Computed values

| compound | space group | system | expt. | method | result |
|---|---|---|---|---|---|
| monoclinic MoBO3 | C2/c, #15 | - | - | HSE06 | largest site-resolved magnetic moment 0.97 μB; Js 0.00 T |
| rhombohedral Na6LiSc14As7S14 | R-3, #148 | start: r²SCAN, carriers: electrons | - | G₀W₀@r²SCAN, with spin-orbit coupling where it matters, at 300 K | DOS mass of electrons mde from G0W0 quasiparticle bands 1.74 m_0 |
| hexagonal CsMo3S3 | P63/m, #176 | - | - | optB86b-vdW | atomic volume 23.4 A^3/atom |
| cubic Cs2CuSbCl6 | - | - | - | r²SCAN+U+rVV10 | mass density 3.99 g/cm^3; decomposition energy (negative if stable) 11 meV atom⁻¹ |
| trigonal LaNiSbO6 | P312, #149 | - | - | DD-r²SCANH with spin-orbit coupling | theoretical band gap 3.59 eV |
| rhombohedral Bi4S | R-3m, #166 | - | - | r2SCAN | theoretical band gap 0.00 eV |
| trigonal Fe4NiRh | P3m1, #156 | - | - | r2SCAN | largest site-resolved magnetic moment 3.17 μB; Js 2.18 T; absolute DOS spin polarization at EF 70 %; energetic preference for ferromagnetism over the lowest-lying alternative ordering 105 meV per magnetic atom |
| rhombohedral Na8Li(CN2)3(N3)3 | R3m, #160 | - | - | r2SCAN | formation energy -0.37 eV atom⁻¹ |
| monoclinic Sr4Ta3VO12(111) slab | C2/m, #12 | - | - | r2SCAN | work function 1.81 eV |
| Zn8TeSe7 | F-43m | - | - | HSE06 | HSE06 BTE lattice thermal conductivity κL in the best-conducting direction at 300 K 12.72 W m⁻¹ K⁻¹; increase in lattice thermal conductivity on isotopic purification at 300 K (HSE06) 4.6 % |
| monoclinic Zn3Be2S5(20-1) slab | P21, #4 | - | - | r2SCAN | surface formation energy 0.53 J/m² |
| Lu2Cu2O5 | Pna21 | - | volume 12.50 Å³/atom (diffraction) | r²SCAN+U | atomic volume 12.5 A^3/atom |
| trigonal CaZnSbBr | P-3m1, #164 | - | - | HSE06 | theoretical band gap 1.05 eV |
| rhombohedral Zr2BS | R-3m, #166 | spin-orbit: if heavy | - | r²SCAN with the coupling to phonons | electronic heat capacity coefficient calculated with r2SCAN, after any correction for spin-orbit interaction 3.96 mJ/(mol K²) |
| triclinic Sn4WO11 | P-1, #2 | - | - | PBEsol | theoretical band gap 1.81 eV |
| SrPtAg4 | P-6m2 | (10-10) surface | - | PBEsol | surface formation energy 0.97 J/m² |
| tetragonal Rb2K4O | I4/mmm, #139 | - | - | r²SCAN, for the best-conducting or the mean polarisation | ħω_p of the lowest plasmon (most conductive polarisation or polarisation average) 2.94 eV |
| monoclinic Ba2Ni2Cu | Cm, #8 | - | - | r2SCAN | atomic volume 28.3 A^3/atom |
| rhombohedral ScWN3 | R-3, #148 | - | - | r2SCAN | rigidity modulus 97 GPa; E-modulus 254 GPa |
| Y2PaRu2 | Fdd2 | - | - | isotropic Eliashberg theory in r²SCAN | superconducting transition temperature from isotropic Eliashberg theory 7.0 K |
| Zn2GeO4 | R-3 | (21-31) surface | - | r2SCAN | ionization potential 6.79 eV |
| Na4Zn3(AsO4)3Cl | P-43n | - | - | r²SCAN, static, by perturbation theory | powder-averaged static SHG coefficient 0.74 pm/V; static SHG d_max (parallel polarizations) 1.01 pm/V |
| orthorhombic AgGaAl4 | Cmcm, #63 | - | - | r2SCAN | mean imaginary relative permittivity ε″ due to interband transitions in the 800–2500 nm range 123.0; spectrally averaged (700–1350 nm) volume-normalised absorption of a small nanosphere in water 1.1 μm² per μm³; spectrally averaged (400–700 nm) volume-normalised absorption of a small nanosphere in water 3.3 μm² per μm³ |
| orthorhombic NdCuO3 | Pnma, #62 | - | - | r²SCAN+U | mass density 6.92 g/cm^3; decomposition energy (negative if stable) 50 meV atom⁻¹ |
| tetragonal ZrO2 (zirconium dioxide) | P42/nmc, #137 | - | - | G₀W₀@r²SCAN, with spin-orbit coupling where it matters, averaged at 300 K, over all directions | avg. mh* at the G0W0 level 1.83 m_0 |
| rhombohedral MgCdTeSe | R3m, #160 | - | - | r²SCAN+rVV10 | κph,a (300 K, r2SCAN BTE) 7.02 W m⁻¹ K⁻¹; b-axis lattice thermal conductivity at 300 K from the Boltzmann transport equation with r2SCAN 7.02 W m⁻¹ K⁻¹; κph ∥ c (300 K, BTE, r2SCAN) 5.61 W m⁻¹ K⁻¹; phonon mean free path at 50% cumulative lattice thermal conductivity at 300 K (BTE, r2SCAN) 48.5 nm; isotopically pure average lattice thermal conductivity at 300 K (r2SCAN, BTE) 6.74 W m⁻¹ K⁻¹; four-phonon contribution to the total scattering rate of heat-carrying phonons at 300 K (BTE, r2SCAN) 24.3 % |
| rhombohedral ZnBeS2 | R3m, #160 | temperature: 300 | - | Boltzmann equation in r²SCAN+rVV10 | isotropically averaged lattice contribution to the thermal conductivity at 300 K (vdW-corrected r2SCAN) 28.3 W m⁻¹ K⁻¹; minimum over directions of the lattice thermal conductivity κl at 300 K from r2SCAN Boltzmann transport 24.31 W m⁻¹ K⁻¹; lattice thermal conductivity anisotropy ratio κ_max/κ_min at 300 K (BTE, r2SCAN) 1.25; mean fractional phonon linewidth at T = 300 K from r²SCAN Boltzmann transport calculations 0.73 %; proportion of κL due to wave-like phonon tunnelling at 300 K (Boltzmann equation, r2SCAN) 0.37 % |
| hexagonal Ti2GaB | P63/mmc, #194 | - | - | PBEsol | total magnetic moment per atom 0.00 μB/atom |
| cubic ZnAl3(221) slab | Pm-3m, #221 | - | - | r2SCAN | surface formation energy 0.91 J/m² |
| tetragonal ZnGa2SnN4 | P-42m, #111 | temperature: 300, grain: 20 | - | Boltzmann equation in the hybrid HSE06 | mean phonon thermal conductivity at 300 K from Boltzmann transport with the HSE06 hybrid functional 77.38 W m⁻¹ K⁻¹; smallest eigenvalue of κ_lat (HSE06, phonon BTE, T = 300 K) 76.73 W m⁻¹ K⁻¹; HSE06 Boltzmann-transport lattice thermal conductivity anisotropy (highest/lowest direction) at 300 K 1.01; HSE06 mean relative line width of the phonon modes at 300 K from the Peierls-Boltzmann equation 0.28 %; relative coherence contribution to the lattice thermal conductivity at 300 K (BTE, HSE06) 0.22 %; orientation-averaged phonon thermal conductivity at 300 K for a crystallite size of 20 nm, calculated with the HSE06 hybrid functional 11.1 W m⁻¹ K⁻¹ |
| orthorhombic Mg3N2 (magnesium nitride) | Pbcn, #60 | - | - | r2SCAN | rigidity modulus 92 GPa; E-modulus 222 GPa |
| orthorhombic Ag2MgGeTe4 | Pmn21, #31 | temperature: 900, bands: hse06, carriers: holes, doping: 19 | - | AMSET without the carriers' screening of phonons (r²SCAN's bands fitted to HSE06's, with spin-orbit coupling) | p-type carrier mobility at 900 K computed with AMSET 22 cm²/(V s); AMSET hole mobility along the second-best axis at 900 K 14 cm²/(V s); POP share of the total hole scattering rate at 900 K (pure crystal) 90 %; hole POP scattering rate at 900 K (undoped crystal) 107.3 per ps; μh (p = 10¹⁹ cm⁻³, 900 K, AMSET) 18 cm²/(V s); electrical conductivity σ computed with AMSET for 10¹⁹ cm⁻³ hole doping at 900 K 29 S/cm |